First-principles data

| Formula | Space group | Case | Theory | Result | observed |
|---|---|---|---|---|---|
| GaInCuAgTe$_4$ | No. 82 | - | r²SCAN+rVV10 | highest principal lattice thermal conductivity (LTC) at 300 K from an r2SCAN phonon BTE calculation 3.67 W/(m·K) | - |
| Sr3La2O5 | I4/mmm | - | r²SCAN, from the optical spectrum | plasma frequency ω$_p$ of the free electrons 2.91 eV | - |
| TaNaTe$_2$ | No. 194 | - | DFT (r2SCAN) | atomic volume 25 A^3/atom | - |
| NbTiLa$_2$O$_3$N$_3$ | No. 6 | - | hybrid DFT (HSE06) | magnetization M 0.0 μB/atom | - |
| BiY$_4$Te$_3$ | No. 221 | - | DFT (PBEsol) | shear modulus of elasticity 30 GPa; E-modulus 78 GPa | - |
| D03 Fe$_3$Si | - | - | DFT (r2SCAN) | bulk modulus B$_0$ 175 GPa | - |
| CuO | No. 14 | - | r²SCAN+U | bulk modulus B$_0$ 144 GPa | - |
| NO$_2$F | No. 43 | - | hybrid DFT (HSE06) | theoretical direct gap E$_g$^dir 6.80 eV | - |
| BeAl2SiO6 | I41/amd | temperature: 300 | DFT (r2SCAN) | highest principal lattice thermal conductivity (LTC) at 300 K from an r2SCAN phonon BTE calculation 44.22 W/(m·K); direction-averaged phonon thermal conductivity of the isotopically pure crystal at 300 K from the Boltzmann transport equation with r2SCAN 38.10 W/(m·K); proportion of heat-carrying phonon scattering due to four-phonon interactions in an r2SCAN BTE calculation at 300 K 1.7 %; thermal-conductivity-weighted median phonon mean free path at 300 K from r2SCAN BTE calculations 90.0 nm; phononic thermal conductivity κ$_{ph}$ parallel to the crystallographic a axis at 300 K from the BTE at the r2SCAN level 44.22 W/(m·K); κ$_{lat}$,b (300 K, BTE, r2SCAN) 44.22 W/(m·K) | - |
| CrLaOS$_2$ | No. 62 | - | hybrid DFT (HSE06) | theoretical band gap 2.0 eV | - |
| Na2N | I4/mmm | - | r²SCAN+rVV10 | atomic volume 23 A^3/atom | - |
| BaGeO$_3$ | No. 19 | - | DFT (r2SCAN) | shear modulus of elasticity 26 GPa; E-modulus 68 GPa | - |
| Ca3BiTe2 | P-3m1 | (01-13) surface | r²SCAN+rVV10 | WF 3.2 eV | - |
| V$_3$LiB$_8$ | No. 191 | spin-orbit: if heavy | isotropic Eliashberg theory in r²SCAN | superconducting transition temperature from isotropic Eliashberg theory 0.0 K | - |
| K$_4$O$_2$Cl$_2$ | No. 139 | - | r²SCAN+rVV10 | mass density 2.06 g/cc; decomposition energy (negative if stable) 57 meV/atom; atomization energy per atom 3.20 eV atom⁻¹ | - |
| LiZnGeTaN$_4$ | No. 82 | - | TASK | theoretical band gap 3.4 eV | - |
| Sc2Si4O11 | C2/c | - | DFT (r2SCAN) | theoretical band gap 5.2 eV | - |
| Ag$_6$MgLi | No. 225 | spin-orbit: if heavy | phonons alone in r²SCAN, at 300 K | ρ$_{ph}$(300 K) 3.41 μΩ-cm; r2SCAN electron mean free path at 300 K, including any spin-orbit correction 28.0 nm | - |
| C7H12 | P-1 | - | HSE06+D3 | atomic volume 8 A^3/atom | - |
| BeCdS$_2$ | No. 122 | - | hybrid DFT (HSE06) | magnetization M 0.0 μB/atom | - |
| (SF3)(BF4) | P63mc | - | HSE06+D3 | theoretical band gap 7.9 eV | - |
| Mg2Cd2InAsSe4 | R3m | - | DFT (r2SCAN) | formation energy -1.0 eV atom⁻¹ | - |
| BeCo$_2$Si | No. 225 | - | r²SCAN, with independent particles | 193 nm k value of the film 2.00; real part of the film's complex refractive index at 193 nm 2.37; thickness for OD 3 at 193 nm 52 nm | - |
| gamma-GeTe | No. 62 | - | r²SCAN+rVV10 | formation energy 0.0 eV atom⁻¹ | GeTe (R3m): formation enthalpy = -49.6 kJ/mol (at 298 K) |
| KSbO$_5$H$_4$ | No. 83 | - | G0W0 from r²SCAN (with r²SCAN's spin-orbit coupling added) | theoretical E$_g$^dir (G0W0+SOC) 6.02 eV; theoretical direct QP gap minus fundamental QP gap (G_0W_0, SOC included) 0.71 eV | - |
| Fe$_2$Mn$_2$ThP$_{12}$ | No. 12 | - | DFT (r2SCAN) | atomic volume 14 A^3/atom | - |
| CoNi$_5$S$_4$ | No. 5 | - | DFT (PBEsol) | magnetization M 0.0 μB/atom | - |
| InSb | - | - | DFT (r2SCAN) | atomic volume 35 A^3/atom | volume = 33.98 Å³/atom (diffraction) |
| Fe$_3$O$_5$ | No. 15 | - | r²SCAN+U | highest magnetic moment on any atom 3.88 μB; magnetic polarization J 0.57 T; modulus of the electron spin polarization P(E$_F$) 100 %; energy of the lowest non-ferromagnetic order relative to the ferromagnetic state -143 meV per magnetic atom | - |
| Sn$_5$Te$_3$SeS | No. 160 | - | r²SCAN+rVV10 | magnetization M 0.0 μB/atom | - |
| NbNaO$_3$ | No. 161 | - | DD-r²SCANH with spin-orbit coupling | DD-r2SCANH minimum direct gap minus fundamental gap 0.00 eV | - |
| GaInLiGeAs | No. 160 | - | r²SCAN+rVV10 | magnetization M 0.0 μB/atom | - |